KNaIn₂IBr₃ (space group Pm, monoclinic) was studied in hybrid DFT (HSE06), where its density equals 3.720 g/cm3, its mean distance to the closest neighbouring atom equals 3.227 Å, its cell parameter a equals 8.120 Å, its b lattice parameter equals 4.644 Å, its c lattice constant equals 8.270 Å and its interaxial angle β in the conventional cell equals 109.6 degrees. Rh₃Ag₂Sb (space group P3̄m1, trigonal) (under biaxial strain of +1.2% in the (0001) plane) was studied in DFT (r2SCAN), where its cell parameter a equals 4.522 Å, its c lattice constant equals 5.434 Å, its density equals 11.15 g/cm3, its mean distance to the closest neighbouring atom equals 2.710 Å, its minimum first-shell coordination distance d_min of Ag equals 2.707 Å and its distance from Ag to its farthest first-shell neighbor equals 3.269 Å. In2Al2P3As (space group P3m1) (on the lattice of Ga2Al2P3As) was studied in DFT (r2SCAN) (remark: without LO-TO splitting), where its highest optical phonon frequency at Γ equals 499 cm-1. Mg₂Zn₃Se₅ (space group I4̄m2, tetragonal) was studied in DFT-PBEsol, where its C13 equals 47.99 GPa, its C33 equals 77.44 GPa, its C44 equals 27.77 GPa, its Poisson's ratio (Hill) equals 0.334, its v_L (polycrystal) equals 4.384 km/s and its speed of sound (shear waves, polycrystal) equals 2.189 km/s. In experiments on MgS (B1, Fm-3m), the refractive index is 2.271 (at 589 nm). MgS (space group P4₂/mnm, tetragonal) was studied in HSE06+BSE, where its index of refraction at 589 nm (excitons included) equals 2.223. HfZrMoCo (space group P4mm, tetragonal) (lattice fixed to that of HfZrMoRh) was studied in MS-B86bl, where its calculated band-gap energy equals 0.00 eV. In experiments on unstrained MoO3 (Pnma), the volume is 12.69 Å³/atom (diffraction). Within rVV10, MoO₃-II (space group P2₁/m, monoclinic) (under biaxial strain of +4.5% in the (001) plane) is found to have a volume of 13.3 Å³ per atom. Within DFT (r2SCAN), KTaF₆ (space group R3̄, rhombohedral) is found to have a minimum optical phonon frequency ω_min at the Γ point (imaginary modes negative) of 13.42 cm-1, a mean clamped-ion dielectric constant of 1.684, a long-wavelength index of refraction (isotropic average) of 1.298 and a birefringence (n_e − n_o) of 0.000. ZnHgSe₂ (space group Cm, monoclinic) was studied in hybrid DFT (HSE06), where its calculated band-gap energy equals 0.88 eV. Within PET-OMat-S (machine-learned potential), Au₄Ga₃ (space group I4/mmm, tetragonal) (lattice fixed to that of Au₄Al₃) is found to have a minimum optical phonon frequency ω_min at the Γ point (imaginary modes negative) of 27.85 cm-1. HfV₃C₂N₂ (space group P3m1, trigonal) was studied in DFT-PBEsol (remark: without LO-TO splitting), where its highest optical phonon frequency at Γ equals 667 cm-1. Cu2ZnBr4 (space group P-42m) (at 1.5 GPa) was studied in DFT (r2SCAN), where its volume equals 24.1 Å³ per atom.